- Pt4GeSi3 (Pm), +0.8% uniaxial strain along [010]: CHGNet 0.3.0 (machine-learned potential) atomic volume 16.3 A^3/atom
- YGaN2 (P4/mmm, no. 123): MACE-MPA-0 (machine-learned potential) atomic volume 12.8 A^3/atom
- hexagonal lanthanum(III) oxide (P-3m1, no. 164), at 3 GPa: GGA-PBEsol atomic volume 15.6 A^3/atom; vs experiment: La2O3 (Ia-3) at ambient pressure: volume 18.62 Å³/atom (diffraction)
- yttrium monoaluminate (R32, no. 155), -3% uniaxial strain along [0001]: MACE-MPA-0+D3(BJ) (machine-learned potential) atomic volume 11.3 A^3/atom; vs experiment: unstrained YAlO3 (P63/mmc): volume 12.34 Å³/atom (diffraction)
- 10H-SiC (P3m1), -1.2% uniaxial strain along [0001]: EDIP (force field) atomic volume 10.3 A^3/atom; vs experiment: unstrained SiC (P3m1): volume 10.34 Å³/atom (diffraction)
- boron monophosphide (Fmm2, no. 42): PBE+D2 atomic volume 15.6 A^3/atom; vs experiment: BP (F-43m): volume 11.77 Å³/atom (diffraction)
- PbSi11 (P3m1): GGA-PBEsol atomic volume 21.3 A^3/atom
- VWN2 (P-6m2, no. 187): PET-OMat-S (machine-learned potential) atomic volume 9.6 A^3/atom
- Ti2Fe4SnC (P4/mmm): SevenNet-l3i5 (machine-learned potential) (remark: doubtful: it relaxed to a cell whose proportions differ from the given one's by over 8%) atomic volume 12.1 A^3/atom
- hexagonal close-packed elemental tantalum: EAM (force field) (remark: doubtful: it relaxed to a cell whose proportions differ from the given one's by over 8%) atomic volume 17.7 A^3/atom; vs experiment: Ta (P-421m): volume 18.44 Å³/atom (295 K, diffraction)
- WC-type NbN (P-6m2): PET-OMAD-S (machine-learned potential) atomic volume 10.7 A^3/atom; vs experiment: volume 10.44 Å³/atom (diffraction)
- Ba2ZrTaO6 (P4/mmm, no. 123): GGA-PBEsol atomic volume 14.1 A^3/atom
- Pb4Ta2O9 (P-3m1, no. 164): MACE-MPA-0 (machine-learned potential) atomic volume 16.4 A^3/atom
- Li2BiPF12 (P-1, no. 2): GGA-PBE atomic volume 13.4 A^3/atom
- hexagonal gallium mononitride: rSCAN atomic volume 11.4 A^3/atom; vs experiment: volume 11.52 Å³/atom (diffraction)
- MnCoSn2O6 (R3, no. 146), -1.2% biaxial strain in the (0001) plane: rigid-ion Morse (force field) atomic volume 11.5 A^3/atom